TlSbSe2 (P4/mmm)
functional: r²SCAN+rVV10
ΔEf: -0.10 eV per atom

LiTa2C3 (C2/m)
functional: r2SCAN meta-GGA
mass density: 10.12 g/cm³
decomposition energy (negative if stable): 358 meV/atom
energy of cohesion: 6.85 eV per atom
density of states at the Fermi level: 0.40 per eV per atom

Au1 Ga1 Ti1 (P6₃/mmc)
functional: r2SCAN meta-GGA
volume: 16.4 A^3/atom

Ba2FeWO6 (I4/mmm)
functional: r²SCAN+U
site magnetic moment (max.): 3.46 μB
saturation magnetization: 0.00 T
energetic preference for ferromagnetism over the lowest-lying alternative ordering: -5 meV per magnetic atom
lab value: Ba2FeWO6 (I4/m): ordered moment = 3.49 μB (for Fe, 10 K, neutron powder diffraction)